First-principles data

ZnMoO4 in I4_1/a, #88 was studied in LAK, where its calculated E_gap equals 2.20 eV. When ZnMoO4 (wolframite, P2/c) is measured, the band gap is 3.22 eV.

YMn2Ga2C in P4/mmm was studied in HISS, where its calculated E_gap equals 0.00 eV.

Within r2SCAN+D4, Ba4PoTe3 in Pm-3m, #221 (+2.4% biaxial strain in the (001) plane) is found to have an average volume per atom of 46.1 A^3/atom.

LaPtSi in I4_1md, #109 (-0.5% biaxial strain in the (001) plane) was studied in DFT (r2SCAN), where its a equals 4.259 Å, its length of lattice vector c equals 14.63 Å, its density equals 9.059 g/cm^3, its mean nearest-neighbour (NN) spacing equals 2.694 Å, its minimum first-shell distance around La equals 3.191 Å and its first-shell La bond distance (max.) equals 3.273 Å. In experiments on unstrained LaPtSi (I41md), a = 4.25, c = 14.525 Å (polycrystal, powder XRD).

Within DFT-PBEsol, TiPt5 in Cmmm is found to have a Θ_D (elastic) of 318.4 K.

TiCu2Zn in Fm-3m, #225 was studied in WC (remark: doubtful: it includes the strain energy of another functional's geometry), where its E_f equals -0.20 eV per atom.

Within DFT (r2SCAN), MgCd6Se6Te in R3m is found to have a CBM effective mass of 0.11 m_0.

Lu2O3 in Pnma, #62 (on the lattice of Y2O3) was studied in DFT-PBEsol, where its lowest ω_opt(Γ) (< 0 if imaginary) equals 27.84 1/cm, its average high-frequency dielectric constant equals 4.916 and its directionally averaged long-wavelength refractive index equals 2.217. In experiments on unstrained Lu2O3 (Ia-3), the electronic permittivity is 4 and the refractive index is 1.91 (ceramic).

Mg5S4Te in I-4 was studied in DFT (r2SCAN), where its highest phonon frequency at q = 0 for the cell used in the calculation equals 338.3 1/cm.

Within DFT (LDA), CoNi2 in I4/mmm, #139 (+1% biaxial strain in the (001) plane, other dimensions held) is found to have a magnetization M of 1.01 μB/atom.

Within DFT (r2SCAN), Hf2ZrNbN4 in Pmmm is found to have an E_f of -1.71 eV per atom.

Within SevenNet-0 (machine-learned potential), RbInC2O6 in R-3, #148 (remark: without LO-TO splitting) is found to have a highest phonon wavenumber at q = 0 (without LO–TO splitting) of 1332 1/cm.

Within PET-OMAD-S (machine-learned potential), Zr3Pt2RhZn3 in P-62m, #189 is found to have an average volume per atom of 16.7 A^3/atom.

Within DFT (LDA), LaLuY2O6 in Pm is found to have an average volume per atom of 13.4 A^3/atom.

YZr2Al in P4/mmm, #123 was studied in optPBE-vdW, where its electronic DOS in a window of about ±0.2 eV centered on the Fermi energy equals 0.882 states/eV per atom.

Within PET-OMat-S (machine-learned potential), Hf3AgGa2 in P4/mmm, #123 is found to have a bulk elastic modulus of 109 GPa.